According to r2SCAN meta-GGA, SrLaMnSbO6 (Pc) (remark: with a line 82% as strong at 333 cm⁻¹) has a frequency of the most intense infrared-active mode of 357 cm⁻¹. At the r2SCAN meta-GGA level, ZrTaPt6 (P63/mmc) shows a net magnetization of 0.00 Bohr magnetons per atom. According to at 1550 nm, r2SCAN carried to HSE06's gap by Miller's rule, Ag2BeSnS4 (I-4) (wavelength: 1550) has a max. d_eff (phase-matched, λ = 1550 nm) of 0.00 pm/V, a phase-matched figure of merit d_eff²/n³ at 1550 nm of 0.00 pm²/V², a powder SHG coefficient at 1550 nm of 28.53 pm/V and a second-order nonlinear coefficient d at 1550 nm for identically polarised fields, maximised over direction of 38.97 pm/V. At the HSE06 hybrid DFT level, strontium orthogermanate (Fd-3m, no. 227) shows a formation energy of -2.33 eV atom⁻¹. According to HSE06+D3, orthorhombic-I ZrO2 (Pbca) has a volume of 11.0 Å^3/atom. Experiment gives ZrO2 (P21/c) a volume of 11.74 Å³/atom (diffraction). At the r2SCAN+U level, Fe-langasite Sr3Fe3NbSi2O14 shows a compression modulus of 96 GPa. At the r2SCAN meta-GGA level, Hf2Zr3N4 (C2/m) shows a compression modulus of 228 GPa. According to r2SCAN+U, CuNbO3F (P-1, no. 2) has a compression modulus of 94 GPa. According to r2SCAN+rVV10, BaSiP2 (C2/c, no. 15) has a net magnetization of 0.00 Bohr magnetons per atom. According to r2SCAN+rVV10, the (11-20) surface of Pt2In3 (P-3m1, no. 164) has a specific surface energy of 1.20 J m⁻². According to r2SCAN meta-GGA, natisite-type Li2TiGeO5 has a volume of 10.7 Å^3/atom. At the r2SCAN, from the Fermi surface level, W3Al (Pm-3n, no. 223) shows a direction-averaged plasma frequency of 4.64 eV.